DFT results

## Kr (Im-3m, No. 229)
HSE06+D3 results
calculated direct gap Eg,dir: 8.642 eV
median of the energy distribution of optical transitions: 14.10 eV
ΔE vs. HCP: 4.10 meV per atom
measured: Kr (Fm-3m): optical gap 10.17 eV (n=1 exciton in vacuum-ultraviolet absorption)

## Ti6PtIn (Pm-3, No. 200), P = 3 GPa
hybrid DFT (HSE06) results
N(E) within ~0.2 eV of EF: 0.597 states/eV per atom

## C8H2Cl4O4 (C2/m, No. 12), in the C8H2Br4O4 lattice
rVV10 results
⟨dNN⟩: 1.354 Å
average distance from the Cl site to the atoms in its nearest-neighbour shell: 1.735 Å

## TiCo2NiSi5 (P3m1, No. 156), under uniaxial strain of +1.6% in the [11-20] direction
DFT (r2SCAN) results
power reflection coefficient at 589 nm: 41.73 %
n(589 nm): 3.764
optical extinction coefficient at a wavelength of 589 nm: 1.773
n(193 nm): 1.891
optical extinction coefficient at a wavelength of 193 nm: 2.813